Simulation summary

compound, symmetry, case, method, remark, result, measured
trigonal Cu₃CdO₄, P3m1, "V_O⁰ defect (site 3 of 4), 32-atom cell, from the pure elements", MACE-MPA-0 (machine-learned potential), -, ΔEf 1.24 eV, -
cubic SnTiPbSrO₆, F4̄3m, -, r²SCAN, -, cell volume per atom 12.8 Å³ per atom, -
PdSe2, Pa-3, -, MACE-MPA-0 (machine-learned potential), -, cell volume per atom 20.4 Å³ per atom, PdSe2 (Pbca): volume 21.20 Å³/atom (diffraction)
AlB2-type MgB₂, -, "Hᵢ⁰ defect, 24-atom cell", DFT-LDA, -, DOS within ~0.4 eV of EF 0.199 states/eV per atom, -
GaInAsBi, P3m1, "(11-20) surface, 4.3 Å film", DFT-LDA, -, valence band maximum below the vacuum level 5.13 eV, -
monoclinic FeAs₄ (001) surface, C2/c, 20.7 Å film, GGA-PBE, doubtful, workfunction 4.84 eV, -
monoclinic ZnMg₄O₅ (100) surface, C2/m, 4.3 Å film, GGA-PBEsol, -, E_surf 3.02 J/m2, -
AuGaTe2, R3m, "(11-20) surface, 9.1 Å film", PET-OMat-S (machine-learned potential), -, E_surf 0.06 J/m2, -
monoclinic PtSn₃Se₈, C2/m, "isolated sheet, 2 layers", PBE0@PBE, -, valence band maximum below the vacuum level 6.70 eV, -
Ag9Ga2Sn, P-3, "neutral O interstitial, 36-atom cell, from the pure elements", GGA-PBEsol, -, ΔEf -0.77 eV, -
rock-salt ThN, -, "Br_N defect, 1 in 16", MACE-MPA-0 (machine-learned potential), -, substitution energy E_sub 3.41 eV, -
Cd4Mg2S3Se3, P-3m1, "neutral Cd-on-Mg antisite, 36-atom cell, from the pure elements", PET-OMat-S (machine-learned potential), -, ΔEf 1.76 eV, -
orthorhombic Al₃PAsSb, Imm2, -, GGA-PBE, -, E_form -0.38 eV atom⁻¹, -
monoclinic VF₄, P2₁/c, "isolated sheet, 2 layers", PBE+D3(BJ), -, conduction band minimum below the vacuum level 7.02 eV, -
cubic Mo₄ZrHf, F4̄3m, -, SevenNet-0 (machine-learned potential), -, cell volume per atom 18.3 Å³ per atom, -
Sc2InN3, P-3m1, "(10-10) surface, 11.2 Å film", GGA-PBEsol, -, valence band maximum below the vacuum level 3.74 eV, -
SrPtAs, P63/mmc, "(11-20) surface, 6.5 Å film", GGA-PBE, -, calculated E_gap 0.00 eV, "bulk SrPtAs (P63/mmc): band gap 0 eV (a metal, no gap)"
InN (112̄0) surface, -, 3.6 Å film, GGA-PBE, -, valence band maximum below the vacuum level 5.46 eV, -
triclinic Ga₆InAlP₄As₄, P1, -, r²SCAN, doubtful: it includes the strain energy of another functional's geometry, E_form -0.49 eV atom⁻¹, -
α-cristobalite SiO₂ (001) surface, P4₁2₁2, 5.3 Å film, vdW-DF-cx, doubtful: it includes the strain energy of another functional's geometry, E_surf 2.07 J/m2, SiO2 (phase not stated): mean surface energy 0.287 J/m² (surface free energy in vacuo)
rhombohedral Hf₄CN₃, R3̄m, "V_Hf⁰ defect (next to 6 N), 32-atom cell", optB88-vdW, -, DOS within ~0.4 eV of EF 0.233 states/eV per atom, -
tetragonal Ti₂CaSrO₆, I4̄2m, -, GGA-PBEsol, -, unit-cell edge length a 5.405 Å; unit cell dimension c 7.805 Å; D_calc 4.652 g/cm3; mean NN distance 2.057 Å; minimum nearest-neighbour distance 1.948 Å, -
monoclinic NbTaCN, Pm, -, PET-MAD-S 1.6 (machine-learned potential), -, Voigt–Reuss–Hill shear modulus 161.0 GPa; Hill Young's modulus EH 400.1 GPa; νH 0.242, -
orthorhombic Al₃Cu₂Ir, Cmmm, "V_Al⁰ defect (8-fold site), 24-atom cell, from the pure elements", PET-MAD-S 1.6 (machine-learned potential), -, ΔEf 1.40 eV, -
Bi2VAsO8, C2, "Cd substituting for Bi (site 2 of 2), 1 in 4", GGA-PBE, -, unit-cell edge length a 7.238 Å; unit-cell parameter b 11.73 Å; unit cell dimension c 5.122 Å; average bond length at the dopant site (8 nearest neighbors) 2.463 Å; ΔV_atom/V_atom -2.393 %, -
rhombohedral NaLiSbNbO₆, R3, -, GGA-PBE, doubtful: the cell and its end members may not have kept one structure, formation energy referenced to the R3 phases of Li₂SbNbO₆ and Na₂SbNbO₆ 19.09 meV/atom, -
Ga2Al2P3As, Cm, -, HSE06@PBE, -, "calculated direct gap Eg,dir 2.349 eV", -
tetragonal Al₃NiRhIr (110) surface, P4mm, 4.2 Å film, GGA-PBE, -, workfunction 4.84 eV, -
rhombohedral SnPbO₂ (112̄0) surface, R3m, 7.6 Å film, GGA-PBEsol, -, "calculated direct gap Eg,dir 1.358 eV", -
B-Nb₂O₅, -, "V_Nb⁰ defect, 28-atom cell, O-rich", GGA-PBE, doubtful, ΔEf 7.32 eV, -
rhombohedral TiBaO₃, -, -, revPBE, -, calculated E_gap 2.70 eV, "TiBaO3 (tetragonal, P4mm): band gap 3.3 eV"
trigonal Nb₂CN, P3̄m1, "C_N⁰ defect, under +2% of biaxial strain in the (0001) plane, 36-atom cell, from the pure elements", WC, doubtful: it includes the strain energy of another functional's geometry, ΔEf 1.59 eV, -